Computed values

## 2H-GaS, geometry optimized at the r²SCAN+rVV10 level
PBEsol with ACBN0's U's results
calculated band gap: 1.90 eV
experiment: band gap 2.5 eV

## Nb2 Ni1 O6 (space group No. 60)
PBE+U results
calculated band gap: 3.14 eV
experiment: band gap 2.2 eV (columbite-type orthorhombic)

## Cs2 P2 Se6 Sn1 (space group No. 14)
HSE06, corrected for spin-orbit coupling results
calculated band gap: 2.81 eV
experiment: band gap 2.06 eV (monoclinic)

## B6P (space group R-3m)
SCAN results
calculated band gap: 2.70 eV
experiment: band gap 3.3 eV (boron carbide type, 300 K, indirect, E perpendicular to c, optical absorption)

## chalcopyrite CuGaSe2 (space group No. 122)
HSE06 results
calculated band gap: 1.36 eV
experiment: band gap 1.63 eV

## rock-salt CaO (space group Fm-3m), on the r2SCAN structure
CAM-B3LYP results
calculated band gap: 8.53 eV
experiment: band gap 7.0 eV (NaCl type, approximate value)

## Os2Si3 (space group Pbcn)
r²SCANh results
calculated band gap: 1.43 eV
experiment: band gap 2.3 eV (orthorhombic)

## defect stannite HgIn2Te4, geometry optimized at the r²SCAN+rVV10 level
r²SCAN0 results
calculated band gap: 2.01 eV
experiment: band gap 0.9 eV (defect stannite, single crystal, 300 K, direct, E perpendicular to c, electroreflectance)

## inverse spinel CoGa2O4 (space group No. 74)
r²SCANh results
calculated band gap: 2.11 eV
experiment: CoGa2O4 (spinel, Fd-3m): optical gap 3.55 eV (single crystal, ellipsometry)

## Ag1 I3 O9 Pd1 (space group No. 2), single point on the r2SCAN geometry
G0W0@r²SCAN results
calculated band gap: 3.50 eV

## corundum-type V2O3
revTPSS results
calculated band gap: 0.00 eV
experiment: V2O3 (phase not stated): band gap 0.6 eV (approximate, insulating phase below about 150 K)

## Ba5 In4 S7 Te4 (space group No. 44), geometry optimized at the r²SCAN+rVV10 level
GLLB-SC results
calculated band gap: 2.35 eV
experiment: band gap 2.13 eV (optical absorption edge)